First-principles data

With r²SCAN, we obtain for CuSe3O9 (Cc, #9) a volume of 15.5 Å³ per atom.
With r²SCAN, we obtain for the Ag-Zn-In compound Ag4Zn8In (Pmm2, #25) a volume of 16.4 Å³ per atom.
Calculations on the rubidium thallium neptunium selenide Rb3Tl2NpSe6 (C2/m, #12) with r2SCAN+rVV10 yield a volume of 31.0 Å³ per atom.
Calculations on NaEuPS4 (P21/m, #11) with r²SCAN yield a volume of 24.2 Å³ per atom.
Calculations on the Li-Mg-Tl compound LiMgTl (P63/mmc, #194) with r²SCAN yield a volume of 20.6 Å³ per atom.
Calculations on the iron vanadium oxide FeV2O6 (C2/m, #12) with r2SCAN+U yield a volume of 11.3 Å³ per atom.
With r2SCAN+rVV10, we obtain for the rubidium bismuth copper bromide Rb2BiCuBr6 (Fm-3m, #225) a volume of 32.2 Å³ per atom.
With r²SCAN, we obtain for LiAlS2 (Pna21) a volume of 19.9 Å³ per atom.
With r2SCAN+rVV10, we obtain for the barium copper zinc antimonide Ba3Cu2Zn2Sb4 (P-3m1, #164) a volume of 28.6 Å³ per atom.
Calculations on the Ca-Ag-Ga compound Ca3Ag6Ga5 (Pmmn, #59) with r²SCAN yield a volume of 20.0 Å³ per atom.
Experimentally, Ho2Au5F21 (P-1) has a volume of 15.14 Å³/atom (diffraction). With r²SCAN, we obtain for the holmium gold fluoride Ho2Au5F21 (P-1, #2) a volume of 14.8 Å³ per atom.
Calculations on Ba2PmPaS6 (P21/c) with r2SCAN+rVV10 yield a volume of 28.3 Å³ per atom.